First-principles data

We ran r2SCAN+rVV10 on Ra5Nb4O15 (space group P-3m1) and found that its volume is 14.9 Å³/atom.

When Al15RhTi8O40 (space group Cm) is calculated with r2SCAN, the volume is 10.2 Å³/atom.

As measured, In (I4/mmm) has a volume of 26.14 Å³/atom (diffraction). We ran r2SCAN+rVV10 on In (space group Fm-3m) and found that its volume is 25.6 Å³/atom.

In experiments on Sr3AlAs3 (Cmce), the volume is 28.48 Å³/atom (200 K, diffraction). We ran r2SCAN on Sr3AlAs3 (space group Cmce) and found that its volume is 28.8 Å³/atom.

We ran r2SCAN on SrMg4Ga2 (space group Cmmm) and found that its volume is 23.7 Å³/atom.

We ran HSE06 on Ga2TeS2 (space group Cc) and found that its volume is 25.4 Å³/atom.

When Ca7MgZr8(BO3)16 (space group R-3) is calculated with PBE0, the volume is 11.2 Å³/atom.

When HoPtIn (space group P-62m) is calculated with r2SCAN, the volume is 21.3 Å³/atom.

When Ag2MgGeTe4 (space group I-42m) is calculated with r2SCAN+rVV10, the volume is 31.5 Å³/atom.

When Nb5Ir7 (space group Pmm2) is calculated with r2SCAN, the volume is 15.6 Å³/atom.

When Ce3Pd6Sb5 (Pmmn) is measured, the volume is 21.58 Å³/atom (diffraction). We ran r2SCAN on Ce3Pd6Sb5 (space group Pmmn) and found that its volume is 22.0 Å³/atom.

When LaNi2Cu2Al (space group Cmmm) is calculated with r2SCAN, the volume is 15.5 Å³/atom.

We ran r2SCAN on Y6Bi17FeO36 (space group P1) and found that its volume is 17.1 Å³/atom.

When LaPt3 (Pm-3m) is measured, the volume is 16.91 Å³/atom (diffraction). When LaPt3 (space group Pm-3m) is calculated with r2SCAN, the volume is 18.7 Å³/atom.

We ran r2SCAN on Sr5InAl5 (space group P-6m2) and found that its volume is 29.3 Å³/atom.

When ZrNbN (space group P4/nmm) is calculated with r2SCAN, the volume is 14.4 Å³/atom.